C12H20N14Ni (P-1): theory against experiment

### Volume
| source | value | notes |
|---|---|---|
| r2SCAN+rVV10 | 8.32 Å³/atom | calculated |
| expt. | 8.87 Å³/atom | 173 K, diffraction |